| formula | symmetry | functional | volume [Å³ per atom] | experimental value |
|---|---|---|---|---|
| Sr-Zn-Ga compound Sr5Zn5Ga2 | C2/m, no. 12 | DFT (r2SCAN) | 28.4 | - |
| rubidium potassium silver oxide RbK2AgO2 | Pnnm, no. 58 | DFT (r2SCAN) | 23.3 | - |
| CsNa2HgF6 | C2/m | DFT (r2SCAN) | 15.9 | - |
| Ta-Nb-Ru compound Ta3Nb2Ru | Imma, no. 74 | DFT (r2SCAN) | 17.1 | - |
| PTa2Te2 | R-3m, no. 166 | r²SCAN+rVV10 | 23.1 | - |
| palladium bismuth antimonide PdBiSb | P21/m, no. 11 | r²SCAN+rVV10 | 25.0 | - |
| cesium bismuth fluoride Cs3Bi2F9 | P321, no. 150 | DFT (r2SCAN) | 25.1 | - |
| strontium lanthanum oxide Sr3La4O9 | R3, no. 146 | DFT (r2SCAN) | 18.6 | - |
| LaOPTi | P4/nmm, no. 129 | DFT (r2SCAN) | 18.9 | - |
| vanadium(IV) oxyfluoride | P2, no. 3 | r²SCAN+U | 12.6 | - |
| C18H10Cl2O2S2 | P-1, no. 2 | r²SCAN+rVV10 | 10.8 | volume 11.20 Å³/atom (130 K, diffraction) |
| strontium silver beryllium fluoride SrAgBeF5 | Cmcm, no. 63 | DFT (r2SCAN) | 15.4 | - |
| C6H18Cl4N2Pd | P-1, no. 2 | r²SCAN+rVV10 | 9.9 | volume 10.49 Å³/atom (298 K, diffraction) |
| potassium cadmium scandium bromide KCdScBr6 | P-31c, no. 163 | r²SCAN+rVV10 | 32.7 | - |
| chromium aluminum boride CrAlB | Cmcm, no. 63 | DFT (r2SCAN) | 10.1 | - |
| Ca-Ir-Al compound CaIrAl | Pnma, no. 62 | DFT (r2SCAN) | 19.2 | - |
| Y2Pd5Sn2 | P4/mmm | DFT (r2SCAN) | 19.7 | - |
| ScMg2Al | Cmcm | DFT (r2SCAN) | 20.4 | - |
| C26H26O8 | P-1 | r²SCAN+rVV10 | 9.0 | - |
| strontium yttrium silver sulfide Sr2YAg5S6 | C2/m, no. 12 | DFT (r2SCAN) | 22.1 | - |
| Tl3TmY2S6 | C2/m | r²SCAN+rVV10 | 25.5 | - |
| Ti4FeRu5 | P4/mmm | DFT (r2SCAN) | 14.2 | - |
| RbS6Sb | P21/c, no. 14 | r²SCAN+rVV10 | 27.4 | - |
| Ba-Ag-Au compound Ba2Ag5Au3 | Ibam, no. 72 | DFT (r2SCAN) | 24.5 | - |